First-principles data

Calculations on Sr4Te3 (space group R-3m, #166) (-2% uniaxial strain along [11-20]) with GGA-PBEsol (remark: without LO-TO splitting) yield a highest-frequency Γ mode without LO–TO splitting of 151 1/cm.

Calculations on GaO2Pd (space group R-3m, #166) with GGA-PBEsol yield a resistivity–mean free path product in the basal plane of 16.59 10⁻¹⁶ Ω m², a c-axis resistivity–mean free path product of 299.7 10⁻¹⁶ Ω m², a Poisson's ratio (Voigt–Reuss–Hill average) of 0.320, a speed of sound (longitudinal, polycrystalline) of 6.131 km s⁻¹, a S-wave velocity of the polycrystalline material of 3.156 km s⁻¹ and a Debye temperature (elastic) of 470.1 K.

With rVV10, we obtain for SbSiTe3 (space group R-3, #148) a B0 of 27 GPa.

Calculations on BeZn2Te3 (space group Cc) with GGA-PBEsol yield a max. Γ phonon freq. (computed cell) of 455.9 1/cm.

Calculations on Ir4Cu5Pd (space group P2/m) with GGA-PBEsol yield an atomic volume of 13.0 Å³/atom.

Calculations on Au2Y2Zn (space group Cmmm, #65) with GGA-PBEsol yield a B0 of 78 GPa.

With HSE, we obtain for Al2AsP (space group P-4m2) a max. Γ phonon freq. (computed cell) of 421.2 1/cm.

Calculations on AlNi2Y2 (space group Immm, #71) with HSE yield a theoretical E_gap of 0.00 eV.

Calculations on GeRu2W (space group P4/mmm, #123) with HSE yield a theoretical E_gap of 0.00 eV.

Calculations on LuMoN3 (space group Cmcm, #63) with r²SCAN yield a me* of 0.84 m₀.

Calculations on N2SeSr4 (space group Cmcm, #63) with r²SCAN (remark: without LO-TO splitting) yield a highest-frequency Γ mode without LO–TO splitting of 445 1/cm.

Calculations on CoFeNb10 (space group I4/mmm, #139) with r²SCAN yield an atomic volume of 16.9 Å³/atom.

Calculations on ThCr2Si2-type As2BaRu2 (space group I4/mmm, #139) with PBEsol+DMFT yield a highest long-lived on-site d-electron moment in the paramagnetic (PM) phase of 0.000 μ_B, a max. instantaneous d moment of 1.465 μ_B and a quasi-particle mass in units of the bare band mass of 1.121.

With AFQMC, we obtain for BaBeSiO4 (space group Cm) an energy of cohesion of 6.258 eV/atom.

Calculations on RbCdCl3 (space group P63/mmc) (+0.75% biaxial strain in the (10-10) plane) with GGA-PBEsol yield an atomic volume of 28.6 Å³/atom. Measurements on unstrained RbCdCl3 (Pnma) find a volume of 26.90 Å³/atom (diffraction).

Calculations on PdV (space group Pmma, #51) (+0.75% uniaxial strain along [100]) with MEAM (force field) yield a lowest Γ-point phonon frequency excluding acoustic modes (imaginary reported as negative) of 110.9 1/cm.